Calculated properties

Calculations on a sheet of Sn2NbS6 with MS0 yield a density of states within about 0.2 eV of the Fermi energy of 0.200 states/eV per atom. With DFT (PBEsol), we obtain for B4Mn3 (Immm) (at 8 GPa) a density of states within about 0.2 eV of the Fermi energy of 0.623 states/eV per atom, a DOS spin polarization near EF of 17.52 % and a highest spin moment of any atom of 1.528 μ_B. In experiments on B4Mn3 (Immm) at ambient pressure, the ordered moment is 0.44 μB (powder, for Mn, Mn at 4(g) site, neutron diffraction). Calculations on AlGaLaZn2 (Imm2) (+1% biaxial strain in the (001) plane, other dimensions held) with rev-vdW-DF2 yield a density of states within about 0.2 eV of the Fermi energy of 0.308 states/eV per atom. Calculations on In3BN2P2 (P3m1) (at 6 GPa) with DFT (PBEsol) yield a density of states within about 0.2 eV of the Fermi energy of 0.115 states/eV per atom. With DFT-LDA, we obtain for AgO6OsTa (P312) (-1% biaxial strain in the (0001) plane) a density of states within about 0.2 eV of the Fermi energy of 0.589 states/eV per atom, a DOS spin polarization near EF of 6.00 % and a highest spin moment of any atom of 0.746 μ_B. Calculations on ThCr2Si2-type BaRu2As2 (I4/mmm) with LDA (VWN) yield a density of states within about 0.2 eV of the Fermi energy of 0.347 states/eV per atom. Calculations on Al3Co3Nb2 (P4mm) (+2.25% uniaxial strain along [110], other dimensions held) with r2SCAN meta-GGA yield a density of states within about 0.2 eV of the Fermi energy of 0.681 states/eV per atom, an E(ε) − E(0) of 6.441 meV atom⁻¹ and an axial stress under uniaxial loading (tensile positive) of 6.856 GPa. Calculations on UCu2Si2 (P4/nmm) with AM05 yield a density of states within about 0.2 eV of the Fermi energy of 1.672 states/eV per atom, a DOS spin polarization near EF of 78.95 % and a highest spin moment of any atom of 1.933 μ_B. Experiment gives UCu2Si2 (I4/mmm) an ordered moment of 2 μB (for U, neutron powder diffraction). Calculations on FeGa3Ir4La2 (P-4m2) with optB86b-vdW (remark: not the ground state) yield a density of states within about 0.2 eV of the Fermi energy of 0.718 states/eV per atom, a DOS spin polarization near EF of -30.66 % and a highest spin moment of any atom of 2.705 μ_B. Calculations on InMgSbSn (P4mm) (on the lattice of MgInSnBi) with HSE06 hybrid DFT (remark: doubtful) yield a density of states within about 0.2 eV of the Fermi energy of 0.391 states/eV per atom. With DFT-LDA, we obtain for cubic SrVO3 (Pm-3m) a density of states within about 0.2 eV of the Fermi energy of 0.322 states/eV per atom. With rev-vdW-DF2, we obtain for Ir2Mg2ScTiZn2 (P-4m2) a density of states within about 0.2 eV of the Fermi energy of 0.655 states/eV per atom.